DFT results

Q: What does HSE06 give for potassium lutetium sulfide (KLuS₂) [R3̄m]?
A: The computed E_gap is 3.34 eV.
Measurements on KLuS2 (R-3m) find an optical gap of 4.03 eV (at room temperature, by photoluminescence excitation, on Eu-doped single-crystalline platelets).

Q: What does HSE06 give for TlCuSe [Pnma]?
A: The computed E_gap is 0.79 eV.
In experiments on TlCuSe (P4/nmm), the band gap is 0.56 eV (polycrystal, doped, Arrhenius fit of Hall carrier density).

Task: estimate the r²SCAN result for BaSrIr₄Ge₄ [P4/mmm] (ISPIN = 1).
Answer: computed E_gap 0.00 eV

Q: What does HSE06 give for KCaGeS₃ [Cm]?
A: The computed E_gap is 3.50 eV.

Q: What does HSE06 give for K₃Au₃Bi₂ [R3̄m]?
A: The computed E_gap is 1.20 eV.

Task: estimate the r²SCAN result for Zr6H7 [R3m].
Answer: computed E_gap 0.00 eV

Q: What does HSE06 give for copper indium diselenide (CuInSe₂) [Pna2₁]?
A: The computed E_gap is 0.77 eV.
Measurements on CuInSe2 (phase not stated) find a band gap of 1.01 eV (77 K, electroreflectance).

Q: What does DD-r²SCANH with spin-orbit coupling give for K5Se3 [I4/m]?
A: The computed E_gap is 2.59 eV.

Q: What does HSE06 give for RbGeBr3 [P213]?
A: The computed E_gap is 3.64 eV.
In the lab, RbGeBr3 (perovskite) shows a band gap of 2.74 eV.

Task: estimate the HSE06 result for CsAg [Pm-3m].
Answer: computed E_gap 0.00 eV

Task: estimate the HSE06+D3 result for HgInAlTe4 [I-4].
Answer: computed E_gap 1.88 eV

Task: estimate the DD-r²SCANH with spin-orbit coupling result for ThOF2 [P63/mmc].
Answer: computed E_gap 8.29 eV